DFT results

Q: What does GGA-PBE give for perovskite KZnF3 (remark: without LO-TO splitting)?
A: The maximum zone-center phonon frequency (no LO-TO splitting) is 386 cm^-1.
Measurements on KZnF3 (Pm-3m) find a highest zone-centre phonon of 440 cm⁻¹ (cubic perovskite, highest of three infrared-active f1u modes, infrared absorption).

Task: estimate the PET-MAD-S 1.6 (machine-learned potential) result for ordered Mg0.5Zn0.5O in R3m, no. 160 (-0.75% biaxial strain parallel to (0001)) (remark: without LO-TO splitting).
Answer: maximum zone-center phonon frequency (no LO-TO splitting) 566 cm^-1

Q: What does GGA-PBEsol give for CdTe (pressurized to 2 GPa) (remark: without LO-TO splitting)?
A: The maximum zone-center phonon frequency (no LO-TO splitting) is 154 cm^-1.
Experimentally, CdTe (F-43m) at ambient pressure has a highest zone-centre phonon of 141 cm⁻¹ (Raman scattering).

Task: estimate the GGA-PBE result for AlB2-type NbB2 in P6/mmm, no. 191 (remark: without LO-TO splitting).
Answer: maximum zone-center phonon frequency (no LO-TO splitting) 779 cm^-1

Q: What does MS2 give for Rb2PtC2 in P-3m1 (remark: without LO-TO splitting)?
A: The maximum zone-center phonon frequency (no LO-TO splitting) is 1829 cm^-1.
Experimentally, Rb2PtC2 (P-3m1) has a highest zone-centre phonon of 1833 cm⁻¹ (powder, Raman).

Task: estimate the GGA-PBEsol result for La2Bi in I4/mmm (remark: without LO-TO splitting).
Answer: maximum zone-center phonon frequency (no LO-TO splitting) 118 cm^-1

Q: What does spline MEAM (force field) give for hexagonal close-packed Ti (remark: without LO-TO splitting)?
A: The maximum zone-center phonon frequency (no LO-TO splitting) is 226 cm^-1.

Task: estimate the GGA-PBEsol result for AgSb in P-6m2, no. 187 (remark: without LO-TO splitting).
Answer: maximum zone-center phonon frequency (no LO-TO splitting) 129 cm^-1